Calculated properties

VPbO₃Cl (space group Pnma) by B3LYP => V/N 19 Å³/atom
zinc-blende CdTe (space group F-43m) by r²SCAN+rVV10 => V/N 35 Å³/atom [experiment: volume = 34.01 Å³/atom (diffraction)]
CuBaB₂O₅ (space group C2) by PBE+D3 => V/N 13 Å³/atom [experiment: volume = 13.04 Å³/atom (diffraction)]
fcc Pb by r²SCAN, at 300 K with vibrations => V/N 32 Å³/atom [experiment: volume = 30.33 Å³/atom (diffraction)]
pyrochlore AgSbO₃ by revPBE => V/N 15 Å³/atom [experiment: volume = 13.44 Å³/atom (298 K, diffraction)]
CrB-type ScSi by PET-OMat (a learned potential that was trained on PBE), at its own relaxed structure and not DFT's => V/N 18 Å³/atom
L12 FePd3 (space group Pm-3m) by r²SCAN => V/N 14 Å³/atom
C40 TaSi2 (space group P6422) by RPBE => V/N 15 Å³/atom [experiment: volume = 14.47 Å³/atom (diffraction)]
A15 GaCr₃ by r²SCAN+D3 => V/N 14 Å³/atom [experiment: volume = 12.58 Å³/atom (diffraction)]
Na3Li(SO4)2·6H2O (space group R3c) by SCAN => V/N 9 Å³/atom
Ta₂Mn₃O₈ (space group I4₁/a) by PBE+D3 (remark: D3 may have made this false) => V/N 12 Å³/atom [experiment: volume = 11.81 Å³/atom (100 K, diffraction)]
Ag₂GeS₃ (space group Cmc2₁) by PBE+D3 => V/N 22 Å³/atom [experiment: volume = 22.06 Å³/atom (diffraction)]
gamma-Ge3N4 (space group Fd-3m) by BEEF-vdW => V/N 10 Å³/atom
AuI (space group P4₂/ncm) by PET-OMATPES (a learned potential that was trained on r²SCAN), at its own relaxed structure and not DFT's => V/N 34 Å³/atom [experiment: volume = 32.48 Å³/atom (diffraction)]
Mg₃SrSiN₄ (space group I4₁/a) by r²SCAN => V/N 12 Å³/atom [experiment: volume = 12.40 Å³/atom (293 K, diffraction)]
MnCoNiLi₃O₆ (space group C2) by HSE06+D3 => V/N 8 Å³/atom
ZrSeS (space group P3m1) by PBE+D3 => V/N 23 Å³/atom
frankdicksonite (BaF₂) by BLYP => V/N 21 Å³/atom [experiment: volume = 19.86 Å³/atom (diffraction)]
SnGaKSe₄ (space group I222) by optB86b-vdW => V/N 31 Å³/atom
Rh₃Th₇ (space group P6₃mc) by AM05 => V/N 26 Å³/atom [experiment: volume = 27.40 Å³/atom (diffraction)]
covellite CuS (space group P63/mmc) by LAK => V/N 18 Å³/atom [experiment: volume = 17.01 Å³/atom (diffraction)]
LiAlO2 (space group P41212) by r²SCAN+rVV10 => V/N 10 Å³/atom [experiment: volume = 10.52 Å³/atom (diffraction)]
rock-salt EuO by HSE => V/N 17 Å³/atom [experiment: volume = 17.01 Å³/atom (diffraction)]
BaZnF4 (space group Cmc21) by GGA-PBE => V/N 16 Å³/atom [experiment: volume = 14.72 Å³/atom (113 K, diffraction)]
Nb2SnC MAX phase (space group P63/mmc) by revPBE => V/N 16 Å³/atom
SmK₃As₂S₈ (space group C2/c) by vdW-DF3-opt2 => V/N 27 Å³/atom [experiment: volume = 27.49 Å³/atom (220 K, diffraction)]
delta-SnAu by r²SCAN => V/N 23 Å³/atom [experiment: volume = 22.35 Å³/atom (diffraction)]
Ru2MnGe (space group Fm-3m) by PBE0 => V/N 13 Å³/atom
IrHo (space group Pm-3m) by vdW-DF2 => V/N 21 Å³/atom [experiment: volume = 19.36 Å³/atom (diffraction)]
B1 MgS by PET-OMATPES (a learned potential that was trained on r²SCAN), at its own relaxed structure and not DFT's => V/N 18 Å³/atom [experiment: volume = 17.61 Å³/atom (diffraction)]
B1 CsH by B3LYP => V/N 35 Å³/atom [experiment: volume = 32.40 Å³/atom (diffraction)]
Pb₂V₂O₁₁Se₂ (space group P-1) by revTPSS => V/N 14 Å³/atom [experiment: volume = 14.04 Å³/atom (293 K, diffraction)]